Calculated properties

Within DFT-r2SCAN, SiO₂ (space group I4/mmm) is found to have a lattice constant a of 8.941 Å, a lattice constant c of 5.233 Å, a density of 1.908 g/cm³, a mean distance to the nearest neighbour of 1.603 Å, a shortest distance from Si to its first shell of neighbours of 1.601 Å and a longest distance from Si to its first shell of neighbours of 1.608 Å. As measured, SiO2 (hexagonal) has a density of 2650 kg/m³, or 2.65 g/cm³ (298 K). GeSi₂O₆ (space group C222) (-1.5% [001] uniaxial strain) was studied in PBE+D3(BJ), where its energy relative to the unstrained cell equals 0.679 meV/atom and its uniaxial stress, positive in tension equals -0.977 GPa. Hg₃SeTe₂ (space group P3m1) was studied in PBEsol+D3 (remark: doubtful), where its elastic Debye temperature equals 124.0 K. Within DFT-HSE06, FeB₂ (space group Pnma) ((010)-plane biaxial strain: -1%) is found to have a calculated band gap of 1.19 eV. Within DFT-PBE, NbWO5 (space group Pmc21) is found to have a volume of 17.9 Å³/atom. Within DFT-PBEsol, ordered ScIn₀.₅Ga₀.₅S₃ (space group Cm) ((001)-plane biaxial strain: +1%) is found to have a lattice constant a of 13.21 Å, a lattice constant b of 3.783 Å, a lattice constant c of 8.996 Å, a density of 3.633 g/cm³, a mean distance to the nearest neighbour of 2.397 Å and a shortest distance from In to its first shell of neighbours of 2.434 Å. Within SevenNet-l3i5+D3(BJ) (machine-learned potential), MgTaNbO6 (space group P-421m) (+1.5% biaxial strain in the (100) plane) is found to have a volume of 11.8 Å³/atom. Within SevenNet-l3i5 (machine-learned potential), CoCuSn₈ (space group C222) is found to have a lowest optical phonon at the zone centre (negative if imaginary) of 35.30 cm⁻¹. MgGeO₃ (space group C2/m) ((001)-plane biaxial strain: +3%) was studied in HSE06@PBE, where its calculated band gap equals 4.24 eV. Experiment gives unstrained MgGeO3 (Pbca) an optical gap of 5.68 eV (polycrystal, 295 K, diffuse reflectance). Within DFT-PBEsol, Sr₂GaTaO₆ (space group I4/m) (-1% [001] uniaxial strain) is found to have a lowest optical phonon at the zone centre (negative if imaginary) of -45.34 cm⁻¹, a mean electronic relative permittivity of 4.554, a long-wavelength refractive index (mean over directions) of 2.134 and a birefringence (extraordinary less ordinary index) of 0.011. ordered AlAs₀.₅P₀.₅ (space group P3m1) was studied in GW (G₀W₀@PBE), where its calculated smallest direct gap equals 2.774 eV. Within WC, KFe₂BiAs (space group I4mm) ((100)-plane biaxial strain: +2.25%) is found to have a volume of 21.4 Å³/atom.